baddeleyite-type NbNO (P21/c), (010) surface plane, 5.0 Å thick layer by vdW-DF-cx (remark: doubtful: it includes the strain energy of another functional's geometry) -> specific surface energy 3.1 J m-2
Ga2PAs (P-4m2), (100) surface, 13.7 Å film by HSE06@PBE -> calculated Eg 1.4 eV [measured: bulk GaP0.5As0.5 (alloy, F-43m): band gap 2.05 eV]
TiSiC2 (P3m1), P at the C position (site 4 of 6), sublattice concentration 1/18 by HSEsol (remark: doubtful) -> net μ_spin per cell 0.500 μB, largest on-site spin moment 0.101 μB
NiAg2Cu2Al5 (Cm) by r2SCAN -> DOS within ~0.4 eV of EF 0.234 states/eV per atom
NiAs-type chromium monotelluride, (11-20) surface plane, 8.1 Å thick layer by HSE06 -> magnetic moment 2.0 μ_B/atom
Gd2O3 (Ia-3), N substituting for O, 1 in 24 by PBEsol (remark: doubtful) -> lattice parameter along the a axis 10.73 Å, mean dopant-site bond length (CN = 4) 2.320 Å, lattice volume change on a per-atom basis 0.131 %
ZrTiSi4 (P21/m), (010) surface plane, 3.6 Å thick layer by PBEsol (remark: doubtful: it includes the strain energy of another functional's geometry) -> specific surface energy 1.8 J m-2
CdCl2-type cadmium bromide, nanosheet, 2 layers thick by PBE+D3(BJ) -> energy of cleavage 0.2 J m-2
epsilon-iron, (0001) surface plane, 9.6 Å thick layer by MEAM (force field) -> specific surface energy 2.1 J m-2 [measured: Fe (phase not stated): mean surface energy 2.1 J/m² (generally measured just below melting point)]
Mg2Zn5O7 (R3m), Al substituting for Zn (site 5 of 5), 1 in 15 by r2SCAN -> substitution energy -2.6 eV
rutile-type ruthenium dioxide by PBEsol -> mean atomic volume 10 Å³ per atom [measured: volume 10.46 Å³/atom (diffraction)]
RhCo (P-6m2), (11-20) surface plane, 8.0 Å thick layer by MACE-MPA-0 (machine-learned potential) -> specific surface energy 2.3 J m-2
HfZrSn2S8 (Pm), nanosheet, 1-layer by MS2 -> calculated Eg 1.7 eV
Pd5NiTe6 (P-3m1), Bi at the Te position (site 2 of 3), 16.7% Bi-doped by PBE -> lattice parameter along the a axis 4.203 Å, c lattice constant 17.00 Å, mean dopant-site bond length (CN = 6) 2.849 Å, lattice volume change on a per-atom basis 0.966 %
GeSi7 (R3), neutral Ge on the Si site (site 1 of 3), 32-atom supercell, Si-rich conditions by r²SCAN+rVV10 (remark: doubtful: it includes the strain energy of another functional's geometry) -> ΔEf -1.4 eV
TaWMo (Fmm2), (010) surface plane, 6.8 Å thick layer by PBEsol -> avg. NN distance rNN 2.708 Å, film thickness measured between the outermost atomic centers 4.636 Å, minimum distance between any two atoms 2.677 Å